Calculated properties

## MoNbAg2Al4 intermetallic (space group Pmm2, no. 25), -2.4% (100) biaxial strain
DFT-PBEsol results
density of states within about 0.2 eV of the Fermi level: 0.616 states/eV per atom
energy relative to the unstrained cell: 8.776 meV/atom
mean in-plane stress, positive in tension: -3.779 GPa

## cesium lithium germanide Cs3LiGe4 (space group Pnma, no. 62)
PBE+D3(BJ) results
remark: doubtful
electron effective mass: 0.39 m_e

## WMoS3Te (space group P3m1, no. 156), +3% biaxial strain in (0001), no Poisson relaxation
DFT (LDA) results
energy relative to the unstrained cell: 25.92 meV/atom
mean in-plane stress, positive in tension: 7.324 GPa

## tetragonal strontium tin oxide
DFT-PBEsol results
volume: 13.8 Å³/atom
measured: SrSnO3 (Pnma): volume 13.13 Å³/atom (diffraction)